InAlBAs3 (space group Pmn21) by PET-OMAD-S (machine-learned potential) => V/N 20.9 Å3/atom
MgNbPt2 (space group P4/mmm) by PET-OMat-S (machine-learned potential) => V/N 16.2 Å3/atom
ordered Zn0.5Hg0.5Se (space group Cm) by PET-OMat-S+D3(BJ) (machine-learned potential) => V/N 25.9 Å3/atom
NaAlPH (space group P63mc) by CAM-B3LYP => V/N 17.4 Å3/atom
CdZr3N4 (space group I4/mmm) by GGA-PBEsol => V/N 12.1 Å3/atom
Ti3CN2 (space group Cm) by GGA-PBEsol => V/N 9.8 Å3/atom
fluorite-type PtSn2 (space group Fm-3m) by optB88-vdW => V/N 24.3 Å3/atom [measured: volume = 22.19 Å³/atom (diffraction)]
MgSnHg2S4 (space group Cm) by SevenNet-l3i5 (machine-learned potential) => V/N 24.4 Å3/atom
divanadium hydride (space group C222) by HSE => V/N 9.5 Å3/atom
magnesium selenide (space group R3m), +1.6% uniaxial strain along [1-100] by PET-MAD-S 1.6+D3(BJ) (machine-learned potential) => V/N 26.1 Å3/atom
Ce2N2Se (space group P-3m1), -3% biaxial strain in the (0001) plane by PBEsol+SOC => V/N 17.4 Å3/atom
Nb5Cr (space group Cmmm), at 5 GPa by r2SCAN+rVV10 => V/N 16.4 Å3/atom
HfNb3CN3 (space group P3m1) by r2SCAN+SOC => V/N 11.0 Å3/atom
CsRbLi4BiSb (space group Pmm2) by r²SCAN => V/N 31.8 Å3/atom
PbS2 (space group Pnnm) by DFT-LDA => V/N 26.2 Å3/atom
Sn2Zn3SeTe4 (space group R-3m) by r2SCAN+rVV10 => V/N 25.3 Å3/atom